Simulation summary

| crystal | symmetry | case | theory | volume [Å³ per atom] | experimental value |
|---|---|---|---|---|---|
| TlNaK2P2 | Ibam | - | r²SCAN+rVV10 | 28 | - |
| La2IBr2 | C2/m | - | r²SCAN+rVV10 | 36 | - |
| TlO | R-3m | - | r²SCAN+rVV10 | 16 | - |
| NaGeCl3 | P212121 | - | r²SCAN+rVV10 | 25 | - |
| NaZnIn2S4 | R-3m | - | r²SCAN+rVV10 | 20 | - |
| Sn2SbSe2I3 | Cmc21 | - | r²SCAN+rVV10 | 34 | - |
| BaCs2I4 | Pbam | spin polarization neglected | DFT (PBE) | 58 | - |
| zirconium(I) bromide | R3m | - | DFT (PBE) | 28 | ZrBr (R-3m): volume = 24.86 Å³/atom (diffraction) |
| Gd2EuO4 | Cmcm | - | DFT (PBE) | 15 | - |
| thallous tetrafluoroborate | F-43m | - | DFT (PBE) | 18 | TlBF4 (Pnma): volume = 16.96 Å³/atom (diffraction) |
| PtTa5B3 | Cmcm | - | DFT (PBE) | 13 | - |
| RhLiRb2I6 | Fm-3m | - | r2SCAN meta-GGA | 37 | - |
| BiY3Se6 | P21/m | - | r²SCAN+D4 | 25 | - |
| KCrSe2 | R-3m | - | DFT (PBE) | 24 | - |
| MoSiO5 | P4/nmm | - | r2SCAN meta-GGA | 12 | - |
| Be2BrCl3 | Pc | - | HSE06 hybrid DFT | 23 | - |
| Sn2InK | P212121 | - | r2SCAN meta-GGA | 32 | - |
| WHgBa2O6 | Fm-3m | - | r²SCANh | 15 | - |
| K2Ca3Ge8 | C2/m | - | r2SCAN meta-GGA | 28 | - |
| Fe2O3H2Cl2 | C2/m | - | r²SCAN+rVV10 | 13 | - |
| alpha-NaAlO2 | R-3m | - | DFT (PBEsol) | 9 | - |
| full-Heusler BiTlLi2 | - | - | DFT (PBE) | 23 | - |
| Ag2BaSnSe4 | I222 | - | r2SCAN meta-GGA | 29 | volume = 27.81 Å³/atom (298 K, diffraction) |
| Cu2AgPS4 | Pmn21 | - | r2SCAN meta-GGA | 18 | - |
| Ni6Fe2MgGe4 | P6/mmm | - | r2SCAN meta-GGA | 13 | - |
| NaSbSe2 | P-1 | - | r²SCANh | 27 | - |
| Fe3O5 | C2/c | - | r2SCAN meta-GGA | 10 | - |
| Co3Rh4Ga | Im-3m | - | r2SCAN meta-GGA | 13 | - |
| Au3Cs3Sb2 | R-3m | - | HSEsol | 36 | - |
| Ag5Li7S6 | C2 | - | r²SCAN+rVV10 | 17 | - |
| K5AgP2 | R-3m | - | r²SCAN+rVV10 | 30 | - |
| Cs2MoO4 | Cmcm | - | DFT (PBE) | 26 | Cs2MoO4 (Pnma): volume = 23.15 Å³/atom (diffraction) |